Simulation summary

LDA+U gives FeLiF6 (space group #148) (+5.4% shear strain between [0001] and [11-20]) (remark: doubtful: it relaxed to a cell whose proportions differ from the given one's by over 8%) a magnetization M of 0.38 μB/atom.
DFT-LDA gives L21 Co2FeGe (-0.8% uniaxial strain along [111]) a magnetization M of 1.30 μB/atom. Experimentally, unstrained Co2FeGe (L2_1, Fm-3m) has a saturation moment per atom of 1.43 μB.
LDA+SOC gives MoN2F4 (space group #2) a magnetization M of 0.28 μB/atom.
optB88-vdW predicts that Rh2FeSc3 (space group #123) has a magnetization M of 0.00 μB/atom.
hybrid DFT (HSE06) gives Ti5CN4 (space group #187) a magnetization M of 0.25 μB/atom.
optPBE-vdW gives Al4Co (space group #166) a magnetization M of 0.11 μB/atom.
optPBE-vdW predicts that Fe6Mo2CrSi3 (space group #71) has a magnetization M of 0.46 μB/atom.
DFT (r2SCAN) predicts that VRh (space group P4/mmm) (on the lattice of VPt) has a magnetization M of 0.03 μB/atom.
hybrid DFT (HSE06) gives AlNiMoW (space group #216) (on the lattice of TaMoNiAl) a magnetization M of 0.25 μB/atom.
DFT (r2SCAN) gives VMg2O4 (space group #12) a magnetization M of 0.14 μB/atom.
r2SCAN+rVV10 gives CuZnBa2P2 (space group #187) a magnetization M of 0.07 μB/atom.
hybrid DFT (HSE06) gives HoCo3B2 (space group P6/mmm) (+1.5% uniaxial strain along [11-20]) a magnetization M of 0.85 μB/atom. When unstrained HoCo3B2 (P6/mmm) is measured, the saturation moment per atom is 1.627 μB (magnetization at 4.2 K up to 7 T).
DFT (r2SCAN) gives ZnCoMn2 (space group #99) (at 2.5 GPa) a magnetization M of 2.16 μB/atom.
MS-B86bl predicts that L12 Ni3Au (on the lattice of AuCu3) has a magnetization M of 0.55 μB/atom. Experiment gives unstrained Ni0.75Au0.25 (alloy, Fm-3m) a saturation moment per atom of 0.32 μB (quenched solid solution, from saturation magnetisation extrapolated to 0 K).
hybrid DFT (HSE06) gives MnInO3 (space group #194) (at 3 GPa) a magnetization M of 0.80 μB/atom.
MS0 predicts that OsRbF6 (space group #148) (on the lattice of KOsF6) has a magnetization M of 0.38 μB/atom.
BEEF-vdW predicts that PbFeMn2 (space group #123) has a magnetization M of 2.08 μB/atom.
PBEsol+U predicts that CrZnF6 (space group #148) has a magnetization M of 0.25 μB/atom.
mTASK gives HgMn3Te4 (space group #1) (+3% uniaxial strain along [010]) a magnetization M of 0.00 μB/atom.
hybrid DFT (HSE06) predicts that Cd3Ir2Fe (space group #123) (remark: not the ground state) has a magnetization M of 0.58 μB/atom.
r2SCANh predicts that defect chalcopyrite Ga2MnSe4 has a magnetization M of 0.71 μB/atom.
PBEsol+U gives InCrCu2O4 (space group #12) (remark: not the ground state) a magnetization M of 0.00 μB/atom.
mBEEF gives FeB (space group Cmcm) (+1.2% biaxial strain in the (001) plane) a magnetization M of 0.94 μB/atom. Experiment gives unstrained FeB (Pnma) a saturation moment per atom of 0.56 μB (extrapolated to 0 K).
r2SCAN+rVV10 predicts that Mn2Ba3O8 (space group #166) has a magnetization M of 0.31 μB/atom.